Simulation summary

According to HSE06, Ga7P4Sb3 (Cm, monoclinic) (ordered Cm structure with 57% unlike-atom pairs) has a calculated smallest direct gap of 1.118 eV.
According to SCAN, In7P5As2 (Imm2, orthorhombic) (ordered Imm2 structure with 43% unlike-atom pairs) (remark: doubtful: it includes the strain energy of another functional's geometry) has an energy relative to the Imm2 order with 29% unlike pairs of 0.594 meV/atom.
According to MEAM (force field), C36 TiCo2 (P63/mmc) (-1% uniaxial strain along [0001]) has an energy relative to the unstrained cell of 0.931 meV/atom and a uniaxial stress, positive in tension of -2.456 GPa.
At the LDA level, Pb2Si2CGe3 (Cmm2, orthorhombic) shows a density of states within about 0.4 eV of the Fermi level of 0.103 states/eV per atom.
At the PBEsol level, CoNiSi2 (Pmn21, orthorhombic) ((100)-plane biaxial strain: +1.5%) shows a calculated band gap of 0.00 eV.
At the PBEsol level, Mg2HfTiO6 (I4mm, tetragonal) shows an electron effective mass of 0.48 electron masses.
According to PBEsol0, Pb3WO5BrCl (Cmcm, orthorhombic) (-3% (010) biaxial strain, out-of-plane dimension fixed) has a calculated smallest direct gap of 4.251 eV.
According to HSE06@PBE, Sr2GaNbO6 (P4/mmm, tetragonal) (+1.2% shear deformation between [100] and [001]) has a calculated band gap of 2.83 eV. As measured, unstrained Sr2GaNbO6 (I4/m) has a band gap of 3.8 eV (powder, diffuse reflectance).
According to PBE, Cd4S3Se (Cm, monoclinic) ((001)-plane biaxial strain: -4.5%) has a volume of 25.9 Å³ per atom.
At the PBEsol level, MnSbS2Br (C2/m) (spins ferromagnetic) shows a calculated band gap of 0.25 eV.
At the r2SCAN level, Al3InN4 (Pm-3m, cubic) (remark: doubtful) shows a hole mass (harmonic mean over directions) of 0.422 m_e.
According to PBEsol, cubic SrF2 ((110)-plane biaxial strain: +2%) has an energy relative to the unstrained cell of 4.105 meV/atom and a mean in-plane stress, positive in tension of 2.348 GPa.
At the PBEsol level, tetragonal PbTiO3 (P4mm) shows a volume of 12.6 Å³ per atom. When it is measured, the volume is 12.67 Å³/atom (158 K, diffraction).
At the AM05 level, Ni6GaAl (P4/mmm) (at 4.5 GPa) shows a calculated band gap of 0.00 eV.
According to WC, a 2D sheet of CdSe (remark: doubtful) has an electron affinity of 4.94 eV.
According to PBE0@PBE, MgZnGeSiO6 (R3) has a calculated smallest direct gap of 6.044 eV.